infinite-layer SrCuO2 [P4/mmm] by r²SCAN+rVV10 => mean density of states in a window of roughly ±0.4 eV centred on EF 0.175 states/eV per atom
As1 In7 N3 P3 [Cm], Pb atom occupying an In lattice site (site 3 of 7), sublattice concentration 1/14 by HSE06 => energy of substitution 1.80 eV
C4 Mo1 Ti3(100) surface [I4/mmm], 6.4 Å thick film by r2SCAN => work function Φ 3.81 eV
SiGe [P21/m] by HSE06 => mean atomic volume 21.4 Å³ per atom
CrWN2 [Cm], Fe substituting for Cr, 1 in 8 by r2SCAN (remark: doubtful: it includes the strain energy of another functional's geometry) => energy of substitution 0.80 eV
CsNaPo [P4/nmm], (100) surface, 5.4 Å film by HSEsol => computed E_gap 2.06 eV
Al3 Au4 La2 Si1 [P-4m2], Zn atom occupying an Au lattice site (site 1 of 3), sublattice concentration 1/16 by WC => mean density of states in a window of roughly ±0.4 eV centred on EF 0.490 states/eV per atom
GeP (germanium monophosphide) [R3m] by HSE06+D3(BJ) (remark: doubtful) => computed minimum direct band gap 1.715 eV [experiment: GeP (C2/m): band gap 0.9 eV]
Ge1 Ni3 Pt1 Si3 [R3], neutral Ge vacancy defect, vs. pure elements, 32 atoms/cell by r2SCAN => defect formation enthalpy ΔHf -1.54 eV
Mn1 Rh2 Sc1(110) surface [Fm-3m], 4.4 Å thick film by HSE06 (remark: doubtful) => work function Φ 3.87 eV
Al3 Ba1 Pt2 Sr1 [Cm] by r2SCAN => isotropic aggregate VS 2.187 km/s, elastic-constant Debye temperature TD 254.8 K
MnTe2 (manganese ditelluride) [P-3m1], atomically thin sheet, 2-layer slab by LDA => mean density of states in a window of roughly ±0.2 eV centred on EF 0.649 states/eV per atom, spin polarisation of the electronic states near the Fermi level -46.63 %, max. atomic spin moment ms 2.457 Bohr magnetons, MCA energy (positive for easy-axis anisotropy) 0.168 meV/atom, MCA energy per film area (positive: easy axis, negative: easy plane) 1.435 mJ/m², orbital moment of the most magnetic element 0.070 Bohr magnetons
GeAs2 (germanium diarsenide), neutral Ge vacancy defect (site 2 of 2) in a sheet, calculated in a cell of 48 atoms by LDA => IP 5.23 eV
Cr1 Nb5 Pd1 Ru1 [Pmm2] by PET-OMat-S (machine-learned potential) => formation enthalpy -0.07 eV atom⁻¹
Br1 H1 I1 Y1 [R3m], atomically thin sheet, 2-layer slab by TASK (remark: doubtful) => conduction band minimum below the vacuum level 2.42 eV
Sc3HfC2S2 [P3m1], Te substituting for S (next to 3 Hf and 3 Sc), 1 in 8 by PBEsol => energy of substitution 2.75 eV
Al2AsBi [I-42d] by LDA => formation enthalpy -0.22 eV atom⁻¹
Co1 Cu1(0001) surface [R-3m], 16.4 Å thick film by MEAM (force field) => surface formation energy 1.24 J m⁻²
ordered ScBiSe2Te0.5S0.5 [C2/m] by rev-vdW-DF2 => formation enthalpy -0.95 eV atom⁻¹
La3 Sc1 Sn12 [P4/mmm], neutral Sn vacancy defect (site 1 of 5), vs. pure elements, 32 atoms/cell by PET-OMAD-S (machine-learned potential) => defect formation enthalpy ΔHf 0.52 eV
Ga2 N7 Sc5(001) surface [C2/m], 13.7 Å thick film by PBEsol => surface formation energy 2.03 J m⁻²
Al1 Co2 Si1, (110)-cut slab, about 8 Å thick, orientation given in the ordered crystal's axes, with gallium in place of the outermost aluminum by GAM => mean density of states in a window of roughly ±0.2 eV centred on EF 0.633 states/eV per atom, spin polarisation of the electronic states near the Fermi level -39.68 %, max. atomic spin moment ms 0.752 Bohr magnetons
In8As7Sb [I-42m], neutral Sb-on-As antisite (site 2 of 3), 32-atom cell by r²SCAN+D3(BJ) => computed highest occupied to lowest unoccupied eigenvalue gap 0.119 eV
MgSc2Zn [P4mm] by PBEsol => formation enthalpy -0.13 eV atom⁻¹
TlCoCl3 (thallium cobalt trichloride) [P63/mmc], (10-10) slab, 11.7 Å thick film by PBEsol+DMFT => largest screened d-shell local moment in the paramagnetic phase 2.865 Bohr magnetons, largest unscreened (instantaneous) d-shell local moment 2.890 Bohr magnetons
Cd1 Na1 P1 S4(100) surface [I-4], 12.8 Å thick film by r2SCAN (remark: doubtful: it includes the strain energy of another functional's geometry) => surface formation energy 0.22 J m⁻²
Al1 Ga1 Se3 [C2/m], atomically thin sheet, 2-layer slab by r²SCAN+D3(BJ) => conduction band minimum below the vacuum level 4.32 eV
Ca1 N2 Ti1(100) surface [Pmmn], 9.0 Å thick film by PBEsol => IP 3.68 eV
La3 O6 Sc1 Y2 [C2/m] by MACE-MPA-0 (machine-learned potential) => isotropic aggregate VS 2.962 km/s, elastic-constant Debye temperature TD 358.6 K
Ba5Sr5Mg2 [C2/m] by PBEsol => mean density of states in a window of roughly ±0.4 eV centred on EF 1.409 states/eV per atom
SrCa3Au2Zn6 [Pm] by r2SCAN => mean bond length at the Ca site for 16-fold coordination 3.372 angstrom, mean bond length at the Sr site for 16-fold coordination 3.417 angstrom
ordered TiNbSi1.25Ge0.75 [Pm], neutral Nb vacancy defect (next to 2 Ge, 2 Nb, 6 Si and 2 Ti), calculated in a cell of 32 atoms by r2SCAN => mean density of states in a window of roughly ±0.4 eV centred on EF 0.557 states/eV per atom